DFT results

ordered Cd0.5Hg0.5S0.5Se0.5 (R3m), +2.4% strain along [0001], no Poisson relaxation by Stillinger-Weber (force field) -> energy difference ΔE with respect to the unstrained lattice 4.689 meV/atom, σ (uniaxial, tension positive) 2.348 GPa
8H-ZnS, uniaxially strained by -1% along [0001] by DFT (PBE) -> mean atomic volume 20.1 Å^3/atom; vs experiment: unstrained ZnS (8-layer polytype, P63mc): volume = 19.71 Å³/atom (diffraction)
ordered W0.5Mo0.5O2 (P-6m2), (0001) plane strained biaxially by +1% by DFT (PBEsol) -> computed E_g 0.23 eV
ordered Ga0.875Al0.125P (P-4m2), (001) plane strained biaxially by +2.4% by HSE06@PBE -> computed lowest direct bandgap 1.873 eV